Calculated properties

compound	lab value	method	computed direct band gap [eV]
monazite lanthanum phosphate	optical gap = 8.0 eV (host exciton creation energy near 10 K)	r2SCANh	6.89